DFT results

| Crystal | Space group | System | Functional | Remark | Result | observed |
|---|---|---|---|---|---|---|
| Hf2Zr3O10 | I4/mmm | - | WC | - | theoretical widest gap near the Fermi level 3.253 eV; theoretical gap between filled and empty levels 3.253 eV | - |
| chalcopyrite BeSnAs<sub>2</sub> | - | Si at the Sn position, site fraction 1/8 | PBEsol | - | theoretical widest gap near the Fermi level 0.618 eV; theoretical gap between filled and empty levels 0.618 eV | - |
| Cl4K2Pt | P4/mmm | - | TASK | doubtful | theoretical widest gap near the Fermi level 2.621 eV | - |
| half-Heusler TiNiSn | - | - | PBEsol | - | theoretical widest gap near the Fermi level 0.444 eV; theoretical gap between filled and empty levels 0.444 eV | - |
| trigonal Cu<sub>2</sub>InGaO<sub>4</sub> | No. 164 | - | PBEsol | - | theoretical widest gap near the Fermi level 0.457 eV; theoretical gap between filled and empty levels 0.457 eV | - |
| NaBiTi2O6 | C2/m | N substituting for O (3-fold site), 1 in 18 | PBE+U | - | theoretical widest gap near the Fermi level 2.468 eV; theoretical gap between filled and empty levels 0.071 eV | undoped Na0.5Bi0.5TiO3 (alloy, R3c): optical gap = 3.03 eV (ceramic, UV-visible) |
| cubic B<sub>4</sub>PN<sub>3</sub> | No. 215 | neutral antisite P on the N sublattice, supercell of 64 atoms | HSE06@PBE | - | theoretical widest gap near the Fermi level 2.527 eV; theoretical gap between filled and empty levels 2.527 eV | - |
| ScBiSb2Te6 | - | neutral Te vacancy (site 2 of 6) in a sheet, 20-atom cell | HSE06 | - | theoretical widest gap near the Fermi level 0.406 eV; theoretical gap between filled and empty levels 0.406 eV | - |
| MgTe | I4/mmm | Sb substituting for Mg, under +1.5% of biaxial strain in the (001) plane, 12.5% Sb | PBE | - | theoretical widest gap near the Fermi level 0.346 eV; theoretical gap between filled and empty levels 0.000 eV | undoped MgTe (F-43m): band gap = 3.5 eV (quoted in the Experimental column of Table 1) |
| trigonal Na<sub>2</sub>PdC<sub>2</sub> | No. 164 | Ag at the Pd position, site fraction 1/6 | r2SCAN | - | theoretical widest gap near the Fermi level 0.876 eV; theoretical gap between filled and empty levels 0.000 eV | undoped Na2PdC2 (P-3m1): smallest direct gap = 2.09 eV (powder, diffuse reflectance) |
| ReO3-type AlF<sub>3</sub> | - | neutral missing F atom, supercell of 32 atoms | HSE06@PBE | - | theoretical widest gap near the Fermi level 6.171 eV; theoretical gap between filled and empty levels 2.143 eV; net spin moment of the cell 1 μB; largest spin moment on one atom 0.097 μB | undoped AlF3 (R-3c): band gap = 11.0 eV (approximate value) |
| tetragonal Ba<sub>2</sub>AlSbO<sub>6</sub> | No. 123 | neutral missing O atom (next to 2 Sb), supercell of 30 atoms | HSE06 | - | theoretical widest gap near the Fermi level 0.516 eV; theoretical gap between filled and empty levels 0.516 eV | - |
| WTe<sub>2</sub> | - | 2D sheet | PBE | - | theoretical widest gap near the Fermi level 1.291 eV; theoretical gap between filled and empty levels 1.291 eV | - |
| In3GaSe2S2 | P3m1 | - | PBE+D3(BJ) | - | theoretical widest gap near the Fermi level 0.502 eV; theoretical gap between filled and empty levels 0.502 eV | - |
| hexagonal WMoSe<sub>4</sub> | No. 187 | Ta at the W position, site fraction 1/4 | HSE06 | - | theoretical widest gap near the Fermi level 0.886 eV; theoretical gap between filled and empty levels 0.000 eV | Mo0.5W0.5Se2 (monolayer, P63/mmc): optical gap = 1.65 eV (monolayer, 12 K, photoluminescence) |
| rhombohedral Mg<sub>2</sub>SSe | No. 160 | - | LAK | - | theoretical widest gap near the Fermi level 3.780 eV; theoretical gap between filled and empty levels 3.780 eV | - |